Calculated properties

compound, space group, system, expt., theory, result
1T-PtS₂, -, P = 6 GPa, PtS2 (P-3m1) at ambient pressure: volume 18.26 Å³/atom (diffraction), rev-vdW-DF2, atomic volume 16.3 Å3/atom
Ag₂Pt₃Ba, P6/mmm, -, -, TM, N(E) within ~0.2 eV of EF 0.335 states/eV per atom
GaSc₃O, Pm3̄m, -, -, BEEF-vdW, N(E) within ~0.2 eV of EF 0.649 states/eV per atom
In₂AsP, P4/mmm, -, -, PBEsol, atomic volume 21.5 Å3/atom
Cd₃Mg₂S₃Se₂, R3m, "biaxially strained by +3% in the (0001) plane, cell otherwise fixed", -, optB88-vdW, ΔE vs. the undeformed cell 16.07 meV/atom; avg. in-plane stress (+ = tension) 3.152 GPa
Ga₃InBa, I4̄m2, -, -, TM, N(E) within ~0.2 eV of EF 0.224 states/eV per atom
W₂VN₃, Cm, -, -, PBEsol, polycrystalline longitudinal sound velocity 7.222 km/s; transverse acoustic velocity vT in polycrystalline form 4.146 km/s; Debye temperature (elastic) 646.8 K
AlIn₃As₄, R3m, +0.8% axial strain in the [112̄0] direction, -, HSE06, theoretical E_gap 0.76 eV
Au₂PtPdCa₄P₄, Imm2, -, -, PBEsol, transverse acoustic velocity vT in polycrystalline form 2.459 km/s; Debye temperature (elastic) 301.4 K
KFrBr₂, R3̄m, -, -, PBEsol, Debye temperature (elastic) 118.0 K
ZnLi₄N₂, R3̄m, -, -, r2SCAN+D3(BJ), formation energy -0.51 eV atom⁻¹
fluorite-type Sn₂Pt, -, +1.2% biaxial strain parallel to (110), unstrained Sn2Pt (Fm-3m): volume 22.19 Å³/atom (diffraction), r2SCAN, atomic volume 22.9 Å3/atom